Simulation summary

According to rev-vdW-DF2, MnFeSe2 (P-4m2) (+1.5% uniaxial strain along [001]) has an average volume per atom of 18.3 Å3/atom. At the DFT-PBEsol level, Pt4Ru5 (I4/mmm) (uniaxially strained by +1% along [110]) shows an average volume per atom of 14.1 Å3/atom. According to PET-OMat-S (machine-learned potential), SnPtCd2 (Cmc21) has an average volume per atom of 21.6 Å3/atom. At the DFT-r2SCAN level, Al3GaNi4La2 (P-4m2) shows an average volume per atom of 17.5 Å3/atom. According to DFT-HSE06, Ag2BaSiO3Se (Cmm2) (-2% equibiaxial strain in (100)) has an average volume per atom of 17.9 Å3/atom. At the DFT-PBEsol level, scandium dioxide (P42/mnm) shows an average volume per atom of 12.4 Å3/atom. According to DFT-PBEsol, Ag2CoSc3 (Cmmm) (+1.2% equibiaxial strain in (001)) has an average volume per atom of 17.9 Å3/atom. At the DFT-r2SCAN level, Hf2Pt2Co2ZnGa (P-4m2) (at 1.5 GPa) (remark: doubtful) shows an average volume per atom of 15.0 Å3/atom. According to MACE-MPA-0+D3(BJ) (machine-learned potential), Pb4GaVO8 (Cmmm) (at 2 GPa) has an average volume per atom of 13.8 Å3/atom. At the DFT (LDA) level, NbSBr2 (C2) shows an average volume per atom of 24.4 Å3/atom. According to PET-OMat-S (machine-learned potential), SrN6 (P21/m) has an average volume per atom of 14.9 Å3/atom. At the r2SCAN+rVV10 level, CoRh4Mo3 (Cmm2) shows an average volume per atom of 13.9 Å3/atom. According to SevenNet-l3i5+D3(BJ) (machine-learned potential), ScLaMgO4 (Aem2) has an average volume per atom of 12.7 Å3/atom. At the DFT-HSE06 level, VLaSe4 (I41/a) shows an average volume per atom of 27.0 Å3/atom. According to MACE-MPA-0 (machine-learned potential), Al3CoNb2 (R-3m) has an average volume per atom of 15.1 Å3/atom. In the lab, Np (Pnma) shows a volume of 19.22 Å³/atom (diffraction). According to DFT-PBEsol, Np (P4/nmm) has an average volume per atom of 17.7 Å3/atom.